Computed values

compound; symmetry; system; theory; result; measured
zinc-blende BeS; F-43m; +1% uniaxial strain along [110]; LDA; volume per atom 13.9 Å³ per atom; -
trigonal Mo2 W1; P-3m1; -; GGA-PBEsol; "a 4.437 Å; unit-cell edge length c 2.717 Å; density 13.47 g/cc; mean nearest-neighbor separation 2.715 Å"; -
rhombohedral Al2 N1 P1; R3m; -2.4% biaxial strain in the (0001) plane; PBE+D3(BJ); volume per atom 14.3 Å³ per atom; -
B2 YZn; Pm-3m; -; PET-OMAD-S (machine-learned potential); volume per atom 21.8 Å³ per atom; volume = 22.90 Å³/atom (diffraction)
Cd1 Te1; -; -3% uniaxial strain along [111], other dimensions held; GGA-PBE; CBM effective mass 0.07 mₑ; unstrained Cd1 Te1 (cubic, F-43m): electron mass = 0.096 m_e
tetragonal Ag1 Ti3; I4/mmm; -; AM05; "average DOS within approximately ±0.2 eV of the Fermi level 1.467 states/eV per atom; average electron speed at the Fermi level 1.999 10⁵ m/s"; -
LaRh2B2C; I4/mmm; -; BLYP; volume per atom 13.7 Å³ per atom; -
hexagonal Ca1 In2; P63/mmc; -; LDA; volume per atom 25.0 Å³ per atom; -
tetragonal ordered Rb0.5K0.5Br; P4/mmm; -; GGA-PBEsol; "transverse elastic wave velocity in the polycrystal 1.544 km s⁻¹; elastic-constant Debye temperature TD 152.6 K"; -
tetragonal Cd1 Na1 Si1; P4/nmm; -; LDA; E_form 0.08 eV/atom; -
B1 NbC; -; +0.75% uniaxial strain along [001]; GGA-PBEsol; "density 7.868 g/cc; mean nearest-neighbor separation 2.222 Å; shortest bond length from Nb to its first coordination sphere 2.222 Å; longest Nb bond length in the first coordination shell 2.242 Å; mean ε_trans -0.113 %"; unstrained NbC (rock-salt, Fm-3m): density = 7.6 g/cm³
A15 Ta3Au; -; -; vdW-DF-C09; average DOS within approximately ±0.2 eV of the Fermi level 1.409 states/eV per atom; -